DFT results

Crystal  Symmetry  Case  experimental value  Functional  Remark  Result
FeLa2ScO6  R-3, #148  -  -  r²SCAN  not the ground state  volume 13 A^3/atom
baddeleyite-type TaNO  -  -  smallest direct gap 2.67 eV (powder, optical)  HSEsol  -  calculated minimum direct band gap 3.265 eV
zirconium(IV) sulfide  -  neutral vacant S site in a sheet, calculated in a cell of 36 atoms  -  HSE  doubtful: the k-mesh, or the interpolation on it, may be too coarse  EA 4.9 eV
Sb4Se3S3  P2/m  sheet, 1 layer  Sb4Se3S3 (alloy, Pnma): band gap 1.33 eV (nanostructure, optical absorption)  optB88-vdW  -  calculated band gap 0.7 eV
TiZrSi2  P2_1/m, #11  -  -  PET-MAD-S 1.6 (machine-learned potential)  -  formation energy from the elements -0.9 eV atom⁻¹
Ga2Al2As3Bi  Pm, #6  substitutional S impurity at the As site (site 2 of 3), 1 in every 12 substituted  -  PET-OMAD-S (machine-learned potential)  -  substitution energy -0.4 eV
MoVN2  P6_3/mmc, #194  -  -  GGA-PBE  -  DOS within ~0.2 eV of E_F 0.299 states/eV per atom
Ir3Te4Se4  P-1  P substituting for Se (3-fold site), 1 in 12  -  SevenNet-0 (machine-learned potential)  -  substitution energy -0.2 eV
SnGeCSi5  P1, #1  neutral vacant Si site (site 4 of 5), 32-atom cell, μ_i = μ_i(pure element)  -  PET-OMAD-S (machine-learned potential)  -  defect formation energy 0.8 eV
HfZr2TiO8  I-4  -  -  HSEsol  -  calculated largest eigenvalue gap in the neighborhood of the Fermi level 4.931 eV; calculated highest occupied to lowest unoccupied eigenvalue gap 4.931 eV
PdAu7  Fm-3m  -  -  SevenNet-l3i5 (machine-learned potential)  -  formation energy from the elements 0.0 eV atom⁻¹
GaAl3B4N4As4  P-6m2, #187  -  -  mBJ  doubtful: the gap is so narrow that the bands may be inverted  directionally averaged hole effective mass (harmonic mean) 0.197 m_e